Computed values

| Crystal | Symmetry | Case | Functional | Remark | Result | measured |
|---|---|---|---|---|---|---|
| Sn4SiC3 | R3m | - | DFT-r2SCAN | - | cell volume per atom 18 A^3/atom | - |
| GaIn₅Se₆ | Cm | - | r2SCAN+D3(BJ) | - | heat of formation -0.7 eV/atom | - |
| Zn₃FeMn₂ | P4/mmm | - | PBEsol+DMFT | not the ground state | largest persistent d-electron local moment in the paramagnet 2.860 Bohr magnetons; maximum instantaneous local moment of a d shell 3.159 Bohr magnetons | - |
| GaIn₂BP₄ | I4̄2m | - | r2SCAN+SOC | - | cell volume per atom 20 A^3/atom | - |
| C₁₈H₁₀I₂N₂O₄ | P2₁/c | - | rVV10 | - | cell volume per atom 11 A^3/atom | volume = 12.44 Å³/atom (293 K, diffraction) |
| PtRb₄As₂ | R3̄m | at 3 GPa | DFT-PBEsol | - | electronic density of states near the Fermi level (within about 0.2 eV) 0.862 states/eV per atom | - |
| VBaNaF₆ | P312 | (0001) in-plane biaxial strain of +1% | DFT-HSE06 | - | cell parameter a 5.695 Å; cell length c 5.354 Å; density 3.592 g/cc; average nearest-neighbor distance 2.065 Å; shortest F–neighbor distance in the first coordination shell 1.952 Å; maximum distance from F to its first-shell neighbors 1.952 Å | - |
| CTe2 | Pbcn | at 1 GPa | r2SCAN+D3(BJ) | - | cell parameter a 6.317 Å; lattice parameter b 8.036 Å; cell length c 7.412 Å; density 4.717 g/cc; average nearest-neighbor distance 1.903 Å; shortest C–neighbor distance in the first coordination shell 1.903 Å | - |